Simulation summary

Within DFT (r2SCAN), In2AlP2As in P3m1, trigonal (+3% biaxial strain in the (0001) plane, other dimensions held) is found to have a mh* (harmonic average over directions) of 0.195 m_e. A 2D form of MoReS3Se (+1.5% uniaxial strain along a shortest lattice vector) was studied in DFT (r2SCAN) (remark: doubtful), where its WF equals 4.7 eV. Within DFT (PBE), Pb2LaNbO6 in Pmm2, orthorhombic (-2% uniaxial strain along [001]) is found to have a total energy per atom referenced to zero strain of 0.782 meV/atom and an applied uniaxial stress (σ > 0 for tension) of -0.676 GPa. ThNiPb in P-62m, hexagonal was studied in r2SCAN+rVV10, where its volume per atom equals 22 Å³ per atom. Ta2NbC3 in I4/mmm, tetragonal was studied in PET-OMat-S (machine-learned potential), where its bulk modulus K equals 304 GPa. wurtzite CdSe in P63mc was studied in DFT (PBE), where its volume per atom equals 30 Å³ per atom. In the lab, it shows a volume of 28.05 Å³/atom (diffraction). fcc Al (started as I4/mmm) was studied in PET-OMat-S (machine-learned potential), where its Hill-averaged shear modulus GH equals 26.71 GPa, its VRH-averaged elastic modulus E equals 71.72 GPa, its elastic modulus C11 equals 104.4 GPa, its elastic modulus C12 equals 61.81 GPa, its elastic modulus C44 equals 31.09 GPa and its E − E_fcc equals 0.00 meV/atom. As measured, Al (Fm-3m) has a shear modulus of 26 GPa (typical value), a Young's modulus of 71 GPa (350 K), a C11 of 108 GPa (fcc, single crystal, 298 K), a C12 of 62.2 GPa (fcc, single crystal, 298 K) and a C44 of 28.21 GPa (single crystal, 293 K, adiabatic). Within DFT (PBE), GdCuSn in P6_3mc, hexagonal (+2% uniaxial strain along [1-100]) (remark: doubtful) is found to have a N(E) within ~0.2 eV of EF of 0.183 states/eV per atom and a spin polarization around the Fermi energy of 16.28 %. A 2D form of SnPtS4 (+3% uniaxial strain along a shortest lattice vector, other dimensions held) was studied in hybrid DFT (HSE06), where its electron affinity χ equals 4.7 eV. CaIn2 in P6_3/mmc, hexagonal (+1.5% biaxial strain in the (10-10) plane) was studied in DFT (PBEsol), where its cell length c equals 7.752 angstrom, its crystallographic density Dx equals 5.582 g cm⁻³, its mean nearest-neighbour distance equals 3.006 angstrom, its shortest Ca–neighbor distance in the first coordination shell equals 3.215 angstrom, its maximum distance from Ca to its first-shell neighbors equals 3.876 angstrom and its ε⊥ (normal to the (10-10) plane) equals -0.887 %. Experiment gives unstrained CaIn2 (CaIn2 type, P63/mmc) a = 4.895, c = 7.75 Å. Within PET-OMat-S (machine-learned potential), WSnS4 in Imma is found to have a volume per atom of 24 Å³ per atom. Within PBE+D3, AuCuO in Cmme, orthorhombic (remark: doubtful: it relaxed to a cell whose proportions differ from the given one's by over 8%) is found to have a highest Γ-point phonon frequency of the simulation cell of 631.7 cm⁻¹. Within DFT (LDA), a 2D form of Al2TeI2 is found to have a WF of 4.0 eV. Within B3LYP, Li12Mn4SO11 in Amm2 (remark: not the ground state) is found to have a total magnetic moment per atom of 0.6 μB per atom. ordered Ba0.5Sr0.5TiO3 in P4mm, tetragonal (+3% biaxial strain in the (001) plane) was studied in GW (G₀W₀@PBE), where its calculated minimum direct energy gap equals 3.297 eV. Experimentally, Ba0.5Sr0.5TiO3 (alloy, Pm-3m) has a smallest direct gap of 3.96 eV (film, optical transmittance). A sheet of MnI2 was studied in DFT (PBE), where its valence band maximum below the vacuum level equals 5.5 eV. Mn3Cd3O8 in C2/m, monoclinic (-0.75% uniaxial strain along [010]) was studied in DFT (PBEsol), where its volume per atom equals 12 Å³ per atom. Within DFT (r2SCAN), ordered In0.6Ga0.2Al0.2P in R3m, rhombohedral is found to have a volume per atom of 24 Å³ per atom. SnGe2O6 in C222 was studied in PBE+D3, where its electron band mass equals 0.38 m_e. Within DFT (PBEsol), Rb3NbO8 in I-42m, tetragonal (on the lattice of K3NbO8) (remark: doubtful) is found to have a mh* (harmonic average over directions) of 3.175 m_e. L12 MnPt3 (at 12 GPa) was studied in DFT (PBE), where its total magnetic moment per atom equals 1.0 μB per atom. As measured, MnPt3 (Cu3Au type, Pm-3m) at ambient pressure has a saturation moment per atom of 1.03 μB (77 K). Ti2Ta2Ru5Ni in P4mm, tetragonal (-1.2% uniaxial strain along [100]) was studied in PET-OMat-S (machine-learned potential), where its total energy per atom referenced to zero strain equals 1.566 meV/atom and its applied uniaxial stress (σ > 0 for tension) equals -2.800 GPa. Bi in P63/mmc was studied in DFT (PBE), where its volume per atom equals 32 Å³ per atom. When Bi (R-3m) is measured, the volume is 35.07 Å³/atom (78 K, diffraction). La2MnAlO6 in P4/mmm, tetragonal (at 8 GPa) was studied in DFT (PBE), where its N(E) within ~0.2 eV of EF equals 0.193 states/eV per atom, its spin polarization around the Fermi energy equals -42.02 % and its highest spin moment of any atom equals 3.147 μ_B. Within LAK, MoCo2 in Fd-3m, cubic (remark: doubtful: it includes the strain energy of another functional's geometry) is found to have a heat of formation of 0.2 eV atom⁻¹. rock-salt EuS in Fm-3m, cubic (+1.6% uniaxial strain along [111]) was studied in TPSS (remark: doubtful), where its N(E) within ~0.2 eV of EF equals 0.819 states/eV per atom and its spin polarization around the Fermi energy equals 83.61 %. antifluorite Mg2Ge in Fm-3m was studied in DFT (PBEsol), where its heat of formation equals -0.3 eV atom⁻¹. Measurements on Mg2Ge (Fm-3m) find a formation enthalpy of -115 kJ/mol (CaF2 type (C1), 298 K). KScHf2O6 in Amm2, orthorhombic was studied in PW91, where its calculated minimum direct energy gap equals 3.603 eV. Within PET-OMAD-S (machine-learned potential), AlSn2N in P63/mmc (remark: without LO-TO splitting) is found to have a highest phonon wavenumber at q = 0 (without LO–TO splitting) of 200 cm⁻¹. Within AM05, GeBi4Te7 in P-3m1, trigonal (at 3 GPa) is found to have an electron band mass of 0.10 m_e. Experiment gives GeBi4Te7 (P-3m1) an electron mass of 0.27 m_e (conductivity mass, strongly degenerate n-type, reflectivity). Within PET-OMat-S (machine-learned potential), TiSi2C3 in P3m1, trigonal (+2% uniaxial strain along [0001]) is found to have a volume per atom of 12 Å³ per atom. Ni3Cu3Sn2 in Pm, monoclinic was studied in MACE-MPA-0 (machine-learned potential) (remark: without LO-TO splitting), where its highest phonon wavenumber at q = 0 (without LO–TO splitting) equals 214 cm⁻¹.